DFT results

At the mTASK level, MoSn$_3$Te$_8$ [No. 156] (remark: doubtful) shows a net moment of 0.2 μB/atom.
According to hybrid DFT (HSE06), Hf$_4$CrC$_2$N$_3$ [No. 107] (remark: not the ground state) has a net moment of 0.3 μB/atom.
At the AM05 level, NbV$_4$Co [No. 216] shows a net moment of 0.3 μB/atom.
According to MS-PBEl, NpCo$_2$ [No. 227] has a net moment of 0.6 μB/atom.
According to r²SCAN+rVV10, V$_2$MoS$_6$ [No. 2] (with the lattice vectors of V$_2$MoSe$_6$) has a net moment of 0.2 μB/atom.
According to PBEsol+SOC, CsReCl6 [R-3m] has a net moment of 0.2 μB/atom.
At the r²SCAN+rVV10 level, CoPt$_5$Zn$_4$ [No. 123] (biaxially strained by -0.5% in the (001) plane) shows a net moment of 0.3 μB/atom.
According to hybrid DFT (HSE06), Na$_2$CoF$_2$Cl$_2$ [No. 12] (magnetic moments in a 90° spiral) has a net moment of 0.0 μB/atom.
According to DFT (PBEsol), SmAgO$_3$ [No. 221] has a net moment of 1.1 μB/atom.
According to r²SCAN-L, MnNiSi [No. 194] has a net moment of 0.9 μB/atom. In the lab, MnNiSi (Pnma) shows a net moment of 0.873 μB/atom.
At the DFT (PBEsol) level, B2 FeAl shows a net moment of 0.3 μB/atom.
According to AM05, PbReF$_6$ [No. 166] has a net moment of 0.4 μB/atom.
At the MS1 level, Hf$_3$Zr$_2$MnGaSb$_2$ [No. 38] ((001)-layered antiferromagnetic order) shows a net moment of 0.0 μB/atom.
According to DFT (PBEsol), BaIrGeO$_6$ [No. 149] (biaxially strained by +1% in the (0001) plane) has a net moment of 0.2 μB/atom.
At the DFT (PBEsol) level, Ti$_2$FePtNi$_4$Pd$_4$ [No. 1] (with the lattice vectors of Mn$_2$FePtNi$_4$Pd$_4$) shows a net moment of 0.4 μB/atom.
According to DFT-LDA, Mn$_2$RuGaN [No. 123] has a net moment of 0.5 μB/atom.